{"compound": "Mg2Hg", "space_group": "P4/nmm", "lab value": "Mg2Hg (Pnma): volume 21.05 Å³/atom (diffraction)", "method": "DFT-r2SCAN", "cell volume per atom [Å3/atom]": 22}
{"compound": "KIr4O8", "space_group": "I4/m", "lab value": "volume 12.23 Å³/atom (110 K, diffraction)", "method": "DFT-PBEsol", "cell volume per atom [Å3/atom]": 12}
{"compound": "TlSc3Te5", "space_group": "C2/m", "method": "DFT-HSE06", "cell volume per atom [Å3/atom]": 33}
{"compound": "Cs3AlCH2Te2", "space_group": "Pbca", "method": "DFT-r2SCAN", "cell volume per atom [Å3/atom]": 32}
{"compound": "Rb8Ge4Sb4O3S13I4", "space_group": "P1", "method": "r2SCAN+rVV10", "cell volume per atom [Å3/atom]": 31}
{"compound": "NaSc5Ni4Bi4Te2", "space_group": "P3m1", "method": "DFT-r2SCAN", "cell volume per atom [Å3/atom]": 22}
{"compound": "CsNbO3", "space_group": "R-3", "lab value": "CsNbO3 (P21/c): volume 18.67 Å³/atom (diffraction)", "method": "DFT-HSE06", "cell volume per atom [Å3/atom]": 18}
{"compound": "ZnGa2SnN4", "space_group": "I-42m", "method": "DFT-HSE06", "cell volume per atom [Å3/atom]": 12}
{"compound": "LaDyTi2O5S2", "space_group": "Cmmm", "method": "DFT-r2SCAN", "cell volume per atom [Å3/atom]": 16}
{"compound": "Ba3Rh", "space_group": "P-31m", "method": "r2SCAN+rVV10", "cell volume per atom [Å3/atom]": 48}
{"compound": "V2O5", "space_group": "C2/m", "lab value": "volume 12.42 Å³/atom (diffraction)", "method": "r2SCAN+rVV10", "cell volume per atom [Å3/atom]": 12}
{"compound": "Y2MnTe7", "space_group": "Cmcm", "method": "r2SCAN+rVV10", "cell volume per atom [Å3/atom]": 30}
{"compound": "BIBO (BiB3O6)", "lab value": "volume 11.13 Å³/atom (diffraction)", "method": "DFT-HSE06", "cell volume per atom [Å3/atom]": 12}
{"compound": "GeSiSe3", "space_group": "Imma", "method": "DFT-r2SCAN", "cell volume per atom [Å3/atom]": 26}
{"compound": "CaThNb2O8", "space_group": "I-4", "method": "DFT-r2SCAN", "cell volume per atom [Å3/atom]": 13}
{"compound": "Fe2Ga3N5", "space_group": "Cmc21", "method": "DFT-r2SCAN", "cell volume per atom [Å3/atom]": 11}
{"compound": "GdSiBO5", "space_group": "P31", "method": "DFT-r2SCAN", "cell volume per atom [Å3/atom]": 11}
{"compound": "Ta2V4O9", "space_group": "P-3c1", "method": "r2SCAN+U", "cell volume per atom [Å3/atom]": 11}
{"compound": "Sc5As2Te4", "space_group": "P2/m", "method": "DFT-r2SCAN", "cell volume per atom [Å3/atom]": 26}
{"compound": "kamiokite (Fe2Mo3O8)", "lab value": "volume 11.20 Å³/atom (diffraction)", "method": "r2SCAN+U", "cell volume per atom [Å3/atom]": 11}
{"compound": "AlV3O6F2", "space_group": "Pmm2", "method": "DFT-HSE06", "cell volume per atom [Å3/atom]": 10}
{"compound": "SrBi2O6", "space_group": "P-31m", "lab value": "volume 15.77 Å³/atom (diffraction)", "method": "r2SCANh", "cell volume per atom [Å3/atom]": 16}
{"compound": "Zr3Pt3Sb4", "space_group": "I-43d", "method": "DFT-r2SCAN", "cell volume per atom [Å3/atom]": 21}
{"compound": "VNiB", "space_group": "Pnma", "method": "DFT-r2SCAN", "cell volume per atom [Å3/atom]": 9}
{"compound": "Te8S", "space_group": "C2", "method": "DFT-r2SCAN", "cell volume per atom [Å3/atom]": 35}
{"compound": "CoAl(BO3)2", "space_group": "R32", "system": "no spin", "method": "DFT-r2SCAN", "cell volume per atom [Å3/atom]": 8}
{"compound": "NaPdAl4As2", "space_group": "R-3m", "method": "DFT-r2SCAN", "cell volume per atom [Å3/atom]": 20}
{"compound": "Nb3Sb3O13", "space_group": "Cm", "method": "DFT-HSE06", "cell volume per atom [Å3/atom]": 15}
{"compound": "CuBe6AlSe8", "space_group": "F-43m", "method": "DFT-HSE06", "cell volume per atom [Å3/atom]": 18}
{"compound": "CaV2O6", "space_group": "P2/c", "method": "r2SCAN+U", "cell volume per atom [Å3/atom]": 15}
{"compound": "CsSi8H", "space_group": "P21/m", "method": "DFT-r2SCAN", "cell volume per atom [Å3/atom]": 21}
{"compound": "CsFe3Te3", "space_group": "P-3", "method": "DFT-r2SCAN", "cell volume per atom [Å3/atom]": 29}